Computed values

Within HSE06, Mo2CrMn [Fm-3m] is found to have a bulk modulus of 286 GPa.

WCo₄Ga₃ [P4/mmm] was studied in r²SCAN, where its bulk modulus equals 228 GPa.

Within rVV10, CBr₃F₃Si [C2/m] is found to have a bulk modulus of 10 GPa.

Within r²SCAN, InLaAu₂Zn₂ [C2/m] is found to have a bulk modulus of 86 GPa.

Within r²SCAN, RaBi₂O₆ [P3̄1m] is found to have a bulk modulus of 75 GPa.

Within PET-OMat-S (machine-learned potential), ZrTiV₃Ni [R3m] is found to have a bulk modulus of 143 GPa.

CdInPS [R3m] was studied in r²SCAN, where its bulk modulus equals 65 GPa.

Within PET-MAD-S 1.6+D3(BJ) (machine-learned potential), CsGeN [P4/nmm] is found to have a bulk modulus of 11 GPa.

Ti₃ZrC₃ [Cmcm] (on the lattice of Ti3VC3) was studied in GGA-PBEsol, where its bulk modulus equals 295 GPa.

Mg₆SnSiO₂ [P4/mmm] was studied in r²SCAN, where its bulk modulus equals 85 GPa.

ZrNbPd₂Si₄ [Pm] was studied in PET-OMAD-S (machine-learned potential), where its bulk modulus equals 152 GPa.

Cu₂Al₂GeO₆ [C2/m] was studied in SevenNet-l3i5 (machine-learned potential), where its bulk modulus equals 129 GPa.

KHgBr₃ [Pm3̄m] was studied in vdW-DF3-opt2, where its bulk modulus equals 28 GPa.

InFeRh₄Al₂ [P4/mmm] was studied in r²SCAN (remark: not the ground state), where its bulk modulus equals 202 GPa.

Within GGA-PBEsol, Sr2Ni2As2N [C2/m] is found to have a bulk modulus of 68 GPa.

AgNa4Cl5 [Immm] (on the lattice of KNa4Cl5) was studied in r²SCAN, where its bulk modulus equals 19 GPa.

Within GGA-PBEsol, Ta₈Ru₃Zn [P4/mmm] is found to have a bulk modulus of 236 GPa.

In experiments on Mg2GeO4 (Pnma), the bulk modulus is 120 GPa (Brillouin spectroscopy). Mg₂GeO₄ [I4̄2d] was studied in GGA-PBEsol (remark: doubtful), where its bulk modulus equals 73 GPa.

Within GGA-PBEsol, RbInP [C2/m] is found to have a bulk modulus of 29 GPa.

Within GGA-PBEsol, LuWO₄ [Cmmm] is found to have a bulk modulus of 201 GPa.

Ga₇AlTe₂Se₆ [P3m1] was studied in PET-MAD-S 1.6+D3(BJ) (machine-learned potential), where its bulk modulus equals 30 GPa.

Within r²SCAN, ordered K₀.₂₅Cs₀.₇₅I [Cmmm] is found to have a bulk modulus of 10 GPa.

CuNb₂Sb₃ [P4̄m2] was studied in optB88-vdW, where its bulk modulus equals 116 GPa.

Within HSE06, Ca₂CoPtN [P4/mmm] is found to have a bulk modulus of 94 GPa.

Within r²SCAN, Sr₆CTeCl₆ [P4/mmm] is found to have a bulk modulus of 33 GPa.

CaIr₂Al₇ [I4/mmm] was studied in r²SCAN, where its bulk modulus equals 99 GPa.

Within r²SCAN, Sc₂FeIn₄Sn₂ [I4/mmm] is found to have a bulk modulus of 75 GPa.

Within MACE-MPA-0 (machine-learned potential), ZrFe₄Al₈ [I4/mmm] (at 5 GPa) is found to have a bulk modulus of 152 GPa.

Within GGA-PBEsol, Cd₃SnPb₂As₃Sb₃ [Cm] is found to have a bulk modulus of 43 GPa.

Within PET-MAD-S 1.6 (machine-learned potential), RbKGeF₆ [P312] is found to have a bulk modulus of 20 GPa.

Ca₂CoNi₃ [C2/m] was studied in PET-OMat-S (machine-learned potential), where its bulk modulus equals 90 GPa.

MgZn₂Se₃ [I4̄m2] was studied in GGA-PBEsol, where its bulk modulus equals 59 GPa.